Computed values

compound	space group	system	method	remark	result	expt.
1T-vanadium disulfide	P-3m1	same cell size and shape as TaS2	LDA+SOC	-	mean Fermi speed 2.299 10⁵ m/s; largest local spin magnetic moment μ_spin 0.282 μ_B	-
moncheite (platinum ditelluride)	-	-1% (10-10) biaxial strain	rev-vdW-DF2	doubtful	mean Fermi speed 5.138 10⁵ m/s	-
cubic Mn3Ga	Fm-3m	+0.5% (001) biaxial strain	GGA-PBE	not the ground state	mean Fermi speed 1.493 10⁵ m/s; largest local spin magnetic moment μ_spin 1.328 μ_B; energy relative to the unstrained structure 0.065 meV atom⁻¹; mean in-plane normal stress in the tension-positive convention 0.385 GPa	unstrained Mn3Ga (I4/mmm): ordered moment = 3 μB (powder, for Mn, neutron diffraction)
SnGe	C2/m	+3% (010) biaxial strain	GGA-PBE	doubtful	mean Fermi speed 8.977 10⁵ m/s	-
ZnBC	P-6m2	-	GGA-PBE	doubtful	mean Fermi speed 8.447 10⁵ m/s	-
half-Heusler ErNiSb	-	-	GGA-PBE	-	mean Fermi speed 0.350 10⁵ m/s; largest local spin magnetic moment μ_spin 2.598 μ_B	-
CuSiSb2	P4/mmm	at 6 GPa	rSCAN	doubtful	mean Fermi speed 10.73 10⁵ m/s	-
L10 AuCu	P4/mmm	+0.5% (001) biaxial strain	LDA	doubtful	mean Fermi speed 9.542 10⁵ m/s; energy relative to the unstrained structure 0.465 meV atom⁻¹	-
EuZnS2	R-3m	-	GGA-PBE	-	mean Fermi speed 1.379 10⁵ m/s; largest local spin magnetic moment μ_spin 6.594 μ_B	-
Mn2FeCo	Pmmm	+1.5% (001) biaxial strain	LDA	-	mean Fermi speed 2.155 10⁵ m/s; spin polarisation near the Fermi level 34.05 %; largest local spin magnetic moment μ_spin 2.181 μ_B; energy relative to the unstrained structure 6.404 meV atom⁻¹; mean in-plane normal stress in the tension-positive convention 6.437 GPa	-
cubic chromium nitride	-	-	GGA-PBE	not the ground state	mean Fermi speed 2.146 10⁵ m/s; spin polarisation near the Fermi level 72.38 %; largest local spin magnetic moment μ_spin 2.457 μ_B	ordered moment = 2.4 μB (for Cr, in the orthorhombic phase below the Néel point, by neutron diffraction)
NiHgZn2	P4/mmm	-	GGA-PBE	doubtful	mean Fermi speed 7.029 10⁵ m/s	-